{"compound": "ZrPtBa3S6", "space_group": "Cc, No. 9", "method": "r²SCAN", "theoretical E_g [eV]": 1.89}
{"compound": "monazite-type BiPO4", "space_group": "P21/c", "method": "HSE", "theoretical E_g [eV]": 5.33, "expt.": "band gap = 3.92 eV (powder, diffuse reflectance)"}
{"compound": "Os4WZrSc2", "space_group": "P4/mmm, No. 123", "method": "r²SCAN", "theoretical E_g [eV]": 0.00}
{"compound": "Zr2PdZn11Ba12S28", "space_group": "Cm, No. 8", "method": "HSEsol", "theoretical E_g [eV]": 1.50}
{"compound": "AlGaLa2O6", "space_group": "C2/m, No. 12", "method": "r²SCAN", "theoretical E_g [eV]": 4.39}
{"compound": "Hf5MgN6", "space_group": "C2/m, No. 12", "method": "HSE", "theoretical E_g [eV]": 0.00}
{"compound": "CsCu2NbSe2S2", "space_group": "Ama2", "method": "HSE", "theoretical E_g [eV]": 2.53}
{"compound": "Be2ZnTe3", "space_group": "Cc, No. 9", "method": "r2SCAN+rVV10", "theoretical E_g [eV]": 2.32}